First-principles data

According to PET-OMat-S (machine-learned potential), FeAlH₆ (space group No. 148) has a Voigt–Reuss–Hill shear modulus of 42.12 GPa, a Young's modulus (Voigt–Reuss–Hill average) of 91.65 GPa, an elastic stiffness c11 of 73.61 GPa, an elastic stiffness c12 of 8.03 GPa, an elastic stiffness c13 of 14.15 GPa and an elastic stiffness c33 of 126.2 GPa. At the r2SCAN+D3(BJ) level, TiSe₂ (space group No. 186) shows a mean atomic volume of 22.2 A^3/atom. In experiments on TiSe2 (P-3m1), the volume is 21.80 Å³/atom (diffraction). According to DFT-PBEsol, ordered Ge₀.₅Sn₀.₅O₂ (space group No. 13) has an incompressibility of 209 GPa. According to CHGNet 0.3.0 (machine-learned potential), Sn₂HfO₄ (space group No. 135) (constrained to the Sn₂TiO₄ lattice) has a softest optical mode frequency at q = 0 (negative if unstable) of 33.25 cm-1. At the DFT (r2SCAN) level, 27R-SiC (space group No. 160) shows a static dielectric constant ε0 of 9.9. Experiment gives SiC (6H, P63mc) a static permittivity of 10 (300 K). According to DFT (LDA), Hg2Mn3S2Te3 (space group R3m) (remark: not the ground state) has a total magnetic moment per atom of 1.48 Bohr magnetons per atom. According to DFT-PBEsol, ZnVF6 (space group R-3m) has a total magnetic moment per atom of 0.12 Bohr magnetons per atom. According to PET-MAD-S 1.6 (machine-learned potential), CuBiW2O8 (space group P1) has a mean atomic volume of 13.3 A^3/atom. In the lab, it shows a volume of 13.12 Å³/atom (diffraction). According to CHGNet 0.3.0 (machine-learned potential), Rb₃WO₃F₃ (space group No. 146) has an incompressibility of 24 GPa. At the PET-OMAD-S (machine-learned potential) level, SrCd₂Br₅Cl (space group No. 8) shows a softest optical mode frequency at q = 0 (negative if unstable) of 25.42 cm-1. At the DFT-PBEsol level, InGa2AlN2As2 (space group Pm) (at 2 GPa) shows a softest optical mode frequency at q = 0 (negative if unstable) of 44.98 cm-1. According to DFT-PBEsol, Ta₂GaC MAX phase (space group No. 194) ((0001)-plane biaxial strain: +1.2%) (remark: without LO-TO splitting) has an ω_max(Γ) of 675 cm-1. At the hybrid DFT (HSE06) level, Li₃RhO₄ (space group No. 65) ((010)-plane biaxial strain: +1%) shows an ω_max(Γ) of the simulation cell of 720.2 cm-1, a largest atomic spin magnetic moment of 0.988 μB, an energy relative to the unstrained structure of 0.890 meV atom⁻¹ and an average of the two in-plane principal stresses (tension taken as positive) of 1.611 GPa. At the DFT (LDA) level, In₂Ge₂ScGaTe₆ (space group No. 5) shows a mean atomic volume of 27.0 A^3/atom. At the PBEsol on HSE06 bands with spin–orbit coupling level, Ba₂AgP (space group No. 160) shows an isotropic average of the electron mobility at room temperature of 111.4 cm2/V·s, an electron mobility (⊥ c, 300 K) of 121.7 cm2/V·s and an electron mobility parallel to c at room temperature of 90.85 cm2/V·s. According to MACE-MPA-0 (machine-learned potential), Ag₅Y (space group No. 123) (remark: without LO-TO splitting) has an ω_max(Γ) of 134 cm-1. According to PET-OMat-S+D3(BJ) (machine-learned potential), CdAsS₂Br (space group No. 12) has a formation energy from the elements of -0.56 eV per atom. According to hybrid DFT (HSE06), ordered Sr₀.₅Ca₀.₅YAu₂Zn₂ (space group No. 12) ((001) in-plane biaxial strain of +2.4%, no out-of-plane cell relaxation) has a theoretical Eg of 0.00 eV. At the DFT-PBEsol level, AgAl₇ (space group No. 47) shows a mean atomic volume of 16.3 A^3/atom. At the r2SCAN+rVV10 level, Sr3Ti2SnO9 (space group P-3m1) shows a theoretical Eg of 3.00 eV. According to SevenNet-l3i5 (machine-learned potential), KSrPdAg (space group No. 38) has a softest optical mode frequency at q = 0 (negative if unstable) of 59.83 cm-1. According to hybrid DFT (HSE06), Nb₅Ru (space group No. 123) (under uniaxial strain of -0.8% in the [100] direction) (remark: without LO-TO splitting) has an ω_max(Γ) of 253 cm-1. At the AM05 level, Au₂CrO₂ (space group No. 164) ((0001)-plane biaxial strain: +1%) shows a theoretical Eg of 0.00 eV. According to DFT-PBEsol, Hf₂PbC (space group No. 194) ((0001)-plane biaxial strain: -0.75%) has a mean atomic volume of 17.4 A^3/atom. According to hybrid DFT (HSE06), NaAgAl₂S₄ (space group No. 82) ((001)-plane biaxial strain: +2%) has a theoretical Eg of 3.47 eV. According to hybrid DFT (HSE06), AuInTe₄ (space group No. 12) has a DOS near EF (about ±0.2 eV) of 0.100 states/eV per atom, a Voigt–Reuss–Hill shear modulus of 13.23 GPa, a Young's modulus (Voigt–Reuss–Hill average) of 33.96 GPa, a Poisson's ratio (Voigt–Reuss–Hill average) of 0.283, a polycrystalline P-wave velocity of 2.439 km/s and a transverse sound velocity vt of the polycrystalline aggregate of 1.341 km/s. According to DFT (r2SCAN), LaPdSi (space group No. 187) (under uniaxial strain of -1.2% in the [11̄00] direction) has a DOS near EF (about ±0.2 eV) of 0.666 states/eV per atom, an average Fermi velocity of 4.241 10⁵ m/s, an energy relative to the unstrained structure of 0.775 meV atom⁻¹ and a uniaxial normal stress (compression negative) of -1.007 GPa. At the DFT-PBEsol level, Ca₃PbF₈ (space group No. 221) shows an incompressibility of 83 GPa. At the DFT-PBEsol level, ordered Mg₀.₅Cd₀.₅F₂ (space group No. 109) shows a Voigt–Reuss–Hill shear modulus of 24.34 GPa, a Young's modulus (Voigt–Reuss–Hill average) of 66.87 GPa, an ω_max(Γ) of the simulation cell of 501.3 cm-1, an enthalpy of mixing ΔH_mix from the P42/mnm end members MgF₂ and CdF₂ of 24.28 meV atom⁻¹, a Poisson's ratio (Voigt–Reuss–Hill average) of 0.374 and a polycrystalline P-wave velocity of 5.172 km/s. At the DFT (r2SCAN) level, RbGaGeBr₆ (space group No. 149) (constrained to the RbScGeBr₆ lattice) (remark: without LO-TO splitting) shows an ω_max(Γ) of 201 cm-1. According to AM05, Mg₅Zn₂O₇ (space group No. 139) has a theoretical Eg of 2.62 eV. According to hybrid DFT (HSE06), CaMn₂As₂ (space group No. 164) ((0001)-plane biaxial strain: +3%) (remark: not the ground state; doubtful) has a theoretical Eg of 0.31 eV.